{"compound": "As1 P5", "space_group": "No. 8", "system": "at 300 K", "method": "r2SCAN+rVV10", "phononic part of the thermal conductivity for heat flow along the crystallographic a axis [W/m-K]": 3.5, "phonon thermal conductivity along b [W/m-K]": 51, "lattice thermal conductivity along the c axis [W/m-K]": 6.2}
{"compound": "rubidium holmium oxide (RbHoO2)", "space_group": "No. 166", "method": "r²SCAN", "high-frequency dielectric constant": 3.46, "ionic dielectric constant ε_ion": 10.9, "index of refraction (n)": 1.86, "birefringence": 0.099, "reflectivity below the band gap": 0.091, "electronic part of the polarisability (αel) [Å³ per formula unit]": 7.24}
{"compound": "guyanaite (chromium oxyhydroxide)", "space_group": "No. 31", "method": "r2SCAN+U", "atomic volume [Å³ per atom]": 7.8, "expt.": "volume 7.82 Å³/atom (diffraction)"}
{"compound": "La-Al compound La3Al", "space_group": "No. 221", "method": "r²SCAN", "resistivity temperature coefficient α at 300 K [% per K]": 0.34, "electrical resistivity at 77 K [μΩ cm]": 38, "300 K resistivity of a 8 nm line along the most conductive of the three axes [μΩ cm]": 170, "current-weighted electron mean free path at 300 K [nm]": 0.92, "transport relaxation time τtr (Drude model, 300 K) [fs]": 1.7, "κe (Wiedemann–Franz, 300 K) [W/m-K]": 4.5}